Calculated properties

Sr2Cu2CoO2Se2 (I4/mmm) by PBEsol → DOS within ~0.2 eV of EF 0.482 states/eV per atom, spin polarisation near the Fermi level -74.15 %, max. atomic spin moment ms 1.888 Bohr magnetons
gamma-CuBr by LDA+U → V/N 22 Å³/atom; vs measured: volume = 23.03 Å³/atom (diffraction)
CuAl (Cmcm) by r2SCAN → V/N 13 Å³/atom; vs measured: CuAl (C2/m): volume = 14.03 Å³/atom (diffraction)
Cs2Cd2AsBi (P4mm) by r2SCAN → formation energy from the elements -0.5 eV/atom
hexagonal WC (P-6m2), -1.2% uniaxial strain along [1-100] by HSEsol → V/N 10 Å³/atom; vs measured: unstrained WC (P-6m2): volume = 10.38 Å³/atom (diffraction)
YUBi2 (No. 123) by LDA → DOS within ~0.2 eV of EF 2.479 states/eV per atom, average Fermi velocity 0.881 10⁵ m/s, spin polarisation near the Fermi level 88.64 %, max. atomic spin moment ms 2.270 Bohr magnetons
CeFeGa2 (Cmcm) by MS0 (remark: doubtful: it relaxed to a cell whose proportions differ from the given one's by over 8%) → formation energy from the elements -0.3 eV/atom
W2V2CN3 (No. 65) by r2SCAN → calculated density 11.31 g/cc, mean nearest-neighbour distance 2.087 Å, length of lattice vector a 6.038 Å, b-axis length 8.455 Å, unit-cell edge length c 3.012 Å, mean distance between the tungsten site and the 6 closest atoms 2.127 Å
Rh3Zn2Bi (P-3m1) by r2SCAN → computed bandgap 0.0 eV
ZnGeIn2O5 (P3m1) by HSE06 → computed bandgap 1.4 eV
AgIn5 (Cmmm), +1.6% biaxial strain in the (100) plane by r2SCAN → longest Ag bond length in the first coordination shell 3.269 Å, strain perpendicular to the (100) plane -1.729 %
TiTaCoSi2 (No. 119) by SevenNet-0 (machine-learned potential) → V/N 15 Å³/atom
Mg3Y3Au2Cu (No. 189) by r2SCAN → formation energy from the elements -0.6 eV/atom
Ni2AgCu6Sn3 (Imm2) by PBEsol → V/N 14 Å³/atom
Mn2Ni3 (No. 166), -2.4% biaxial strain in the (10-10) plane by PBEsol (remark: doubtful) → DOS within ~0.2 eV of EF 1.571 states/eV per atom, max. atomic spin moment ms 0.437 Bohr magnetons
Ag7Cu (No. 65) by PET-MAD-S 1.6 (machine-learned potential) → Voigt–Reuss–Hill shear modulus 28.69 GPa, E_VRH 77.78 GPa, isotropic Poisson ratio (VRH) 0.355, longitudinal sound speed in the polycrystalline material 3.547 km s⁻¹, S-wave velocity of the polycrystalline material 1.680 km s⁻¹, elastic Debye temperature θD 220.1 K